We ran HSE06 on BaMgYTaO6 in F-43m and found that its V/N is 12.6 Å³ per atom.
When HfNbCoGe$_2$ in C2/m (+1% biaxial strain in the (001) plane) is calculated with PBEsol, the V/N is 15.5 Å³ per atom.
When Ga4Al2PSb5 in R3 (-1.5% biaxial strain in the (10-10) plane) is calculated with HSE06, the V/N is 26.8 Å³ per atom.
When Hf$_6$SnBi$_2$ in P-62m (-3% uniaxial strain along [0001]) is calculated with r2SCAN, the V/N is 22.5 Å³ per atom.
We ran PBE+U on KCdCoF$_6$ in Imma and found that its V/N is 15.4 Å³ per atom.
We ran r2SCAN on MgAg$_2$SnSe$_4$ in I-42m (+1.5% biaxial strain in the (110) plane) and found that its V/N is 27.8 Å³ per atom.
When Sr2LuIn3O8 in R-3m is calculated with MACE-MPA-0 (machine-learned potential), the V/N is 15.8 Å³ per atom.
When Sn$_2$Se$_3$ in R-3 is calculated with PBEsol, the V/N is 27.7 Å³ per atom.
When In$_3$VO$_7$ in R3m (-2% biaxial strain in the (0001) plane) is calculated with HSE06, the V/N is 14.6 Å³ per atom.
When Hf$_4$SnS$_7$Se$_3$ in P3m1 (+1.6% uniaxial strain along [11-20]) is calculated with rev-vdW-DF2, the V/N is 23.3 Å³ per atom.
Experimentally, C3H4I2O2 (P21/c) has a volume of 16.35 Å³/atom (130 K, diffraction). We ran HSE06+D3 on C$_3$H$_4$I$_2$O$_2$ in P2$_1$/c and found that its V/N is 17.0 Å³ per atom.
When SnGeSSe$_3$ in P3m1 (+2.4% biaxial strain in the (0001) plane) is calculated with r2SCAN+D3(BJ), the V/N is 24.3 Å³ per atom.